Computed values

Rb<sub>2</sub>VCl<sub>3</sub>F (space group No. 71), +2.4% axial strain along [001] at fixed cross-section by DFT-PBEsol (remark: not the ground state) → calculated VBM–CBM gap 0.00 eV
Ba<sub>2</sub>ZrSnO<sub>6</sub> (space group No. 123) by B1WC → calculated VBM–CBM gap 3.81 eV [experiment: BaZr0.5Sn0.5O3 (alloy, Pm-3m): band gap 4.2 eV (UV-vis diffuse reflectance at room temperature)]
Zn<sub>2</sub>SiO<sub>4</sub>-III (space group No. 62), (010)-plane biaxial strain: +1%, cell clamped out of plane by DFT (LDA) → calculated VBM–CBM gap 2.67 eV [experiment: unstrained Zn2SiO4 (willemite, R-3): band gap 5.4 eV]
TaSbV<sub>2</sub>O<sub>10</sub> (space group No. 38) by TASK → calculated VBM–CBM gap 2.33 eV